BiNbO4 (Cmc21)
functional: MACE-MPA-0+D3(BJ) (machine-learned potential)
cell volume per atom: 14 Å³/atom
lab value: BiNbO4 (P-1): volume = 13.55 Å³/atom (diffraction)

Zn2SnSe4 (I-42m)
functional: DFT-PBEsol
remark: without LO-TO splitting
maximum zone-center phonon frequency (no LO-TO splitting): 228 1/cm

BiSbO4 (Cmc21)
functional: MACE-MPA-0+D3(BJ) (machine-learned potential)
bulk modulus B: 116 GPa

Sc6TeO12 (R-3)
functional: evGW@r2SCAN
calculated smallest direct gap: 6.796 eV
median energy of optical transitions: 11.33 eV

W2MoS6 (P-6m2)
functional: rVV10
enthalpy of formation: -0.9 eV/atom

Cr2Pd3Pt3 (Fmmm), AFM stacking of FM (001) layers
functional: DFT-PBEsol
magnetization M: 0.0 Bohr magnetons per atom

Mg2GdAg (I4/mmm), P = 4.5 GPa
functional: DFT-HSE06
cell volume per atom: 21 Å³/atom

Ga2Al4AsP5 (P3m1)
functional: BLYP
calculated smallest direct gap: 1.740 eV

RbScSSe (R3m), at the lattice parameters of KScSSe
functional: DFT-r2SCAN
isotropic shear modulus μ (Hill approximation): 34.66 GPa
VRH-averaged elastic modulus E: 87.69 GPa
elastic constant C11: 104.8 GPa
elastic constant C12: 33.26 GPa
elastic constant C13: 43.32 GPa

GeSi5 (P3m1), +2.4% axial strain along [11-20] at fixed cross-section
functional: GFN1-xTB (tight binding)
calculated bandgap energy: 0.2 eV

In4SnSb2Se (I-42m)
functional: HSE12s
calculated smallest direct gap: 0.162 eV

NbMoGa6 (P4/mmm)
functional: DFT-HSE06
enthalpy of formation: -0.3 eV/atom

Ba2VO3H (Immm)
functional: DFT-PBEsol
remark: doubtful: it relaxed to a cell whose proportions differ from the given one's by over 8%
cell volume per atom: 14 Å³/atom

C17H15NO4 (P1), -2% biaxial strain in the (001) plane
functional: rVV10
cell length a: 6.004 Å
unit-cell parameter b: 7.423 Å
cell parameter along the c axis: 8.074 Å
D_calc: 1.456 g/cm³
nearest-neighbor distance averaged over all atoms: 1.131 Å
shortest C nearest-neighbour distance: 1.087 Å
lab value: C17H15NO4 (P1): a = 6.472, b = 7.728, c = 7.996 Å (single crystal, 293.15 K, single-crystal X-ray diffraction, on the paper's own axes)

NbMoRu2Co2 (Cm)
functional: DFT-PBEsol
density of states N(E) averaged over approximately EF ± 0.4 eV: 1.060 states/eV per atom

PtAu2InBi (P3m1)
functional: DFT-HSE06
enthalpy of formation: 0.0 eV/atom

Mn3Au5 (Cmmm), P = 6 GPa
functional: DFT-HSE06
calculated bandgap energy: 0.0 eV

Rh2TiGe (Fm-3m)
functional: PBEsol+SOC
density of states N(E) averaged over approximately EF ± 0.2 eV: 1.302 states/eV per atom
mean Fermi speed: 1.702 10⁵ m/s

EuNi4Sb2 (I4/mcm)
functional: HSE12s
magnetization M: 1.1 Bohr magnetons per atom

BaZn2Si (Cmcm)
functional: PET-OMat-S (machine-learned potential)
isotropic shear modulus μ (Hill approximation): 18.28 GPa
VRH-averaged elastic modulus E: 47.46 GPa
ΔE relative to R3m: -15.06 meV/atom
Voigt-Reuss-Hill Poisson ratio ν_VRH: 0.298
longitudinal sound velocity vl (polycrystalline): 3.488 km s⁻¹
aggregate shear-wave velocity VS: 1.872 km s⁻¹

Sc2Hf5ZrN8 (I4/mmm)
functional: DFT-r2SCAN
density of states N(E) averaged over approximately EF ± 0.4 eV: 0.277 states/eV per atom

ScZn3AlO6 (R3m), -2.25% (11-20) biaxial strain
functional: DFT-PBEsol
energy relative to the unstrained structure: 9.699 meV/atom
direction-averaged in-plane stress σip (positive for tension): -5.689 GPa

Ca2MnO3 (Immm), uniaxial strain ε = +2.4% along [010]
functional: DFT-PBEsol
remark: doubtful
hole conductivity effective mass (directional harmonic mean): 5.529 m_e

ψ-Au3In2, +0.8% (10-10) biaxial strain
functional: DFT-PBEsol
density of states N(E) averaged over approximately EF ± 0.2 eV: 0.272 states/eV per atom
energy relative to the unstrained structure: 0.048 meV/atom
direction-averaged in-plane stress σip (positive for tension): 0.177 GPa

C16H14IN3S2 (P1), P = 4.5 GPa
functional: rVV10
remark: doubtful: the cell isn't fully relaxed
cell volume per atom: 9 Å³/atom

LiMgFeO3 (Imm2), +1.5% axial strain along [001] at fixed cross-section
functional: DFT-PBEsol
remark: doubtful: it relaxed to a cell whose proportions differ from the given one's by over 8%
hole conductivity effective mass (directional harmonic mean): 1.547 m_e
highest spin magnetic moment among all atomic sites: 3.812 Bohr magnetons
energy relative to the unstrained structure: 1.228 meV/atom
uniaxial stress (+ tensile, − compressive): 3.409 GPa

In5GaP6 (P3m1), -1% (0001) biaxial strain
functional: DFT-r2SCAN
energy relative to the unstrained structure: 2.590 meV/atom
direction-averaged in-plane stress σip (positive for tension): -1.612 GPa

CdAl2O4 (Imma)
functional: DFT-HSE06
d_max from Al to its first coordination shell: 2.045 Å

Pb5Sn2Te7 (Immm), ordered Immm structure with 43% unlike-atom pairs
functional: MACE-MPA-0 (machine-learned potential)
configurational energy relative to the ordered Immm structure containing 48% unlike pairs: 0.303 meV/atom

CaPd3B (Pm-3m)
functional: PET-OMat-S (machine-learned potential)
isotropic shear modulus μ (Hill approximation): 15.04 GPa
VRH-averaged elastic modulus E: 43.25 GPa
elastic constant C11: 180.1 GPa
elastic constant C12: 85.55 GPa
elastic constant C44: 5.19 GPa
Voigt-Reuss-Hill Poisson ratio ν_VRH: 0.438

Hf4CdC2As (P-6m2)
functional: DFT-r2SCAN
remark: doubtful
refractive index n (λ = 589 nm): 2.910

YLuIn2Al4 (P4/mmm)
functional: DFT-PBEsol
density of states N(E) averaged over approximately EF ± 0.2 eV: 0.394 states/eV per atom
isotropic shear modulus μ (Hill approximation): 56.30 GPa
VRH-averaged elastic modulus E: 135.0 GPa
elastic constant C11: 147.5 GPa
elastic constant C12: 42.35 GPa
elastic constant C13: 36.45 GPa